| formula | space group | theory | result | measured |
|---|---|---|---|---|
| rhombohedral Ba3(PO4)2 | R-3m | r2SCAN+rVV10 | mean atomic volume 14.5 Å³/atom | volume = 14.64 Å³/atom (diffraction) |
| cubic Th3P4 | I-43d | HSE06 | calculated E_gap 0.67 eV | band gap = 0.44 eV (experimental value quoted from Schoenes et al.) |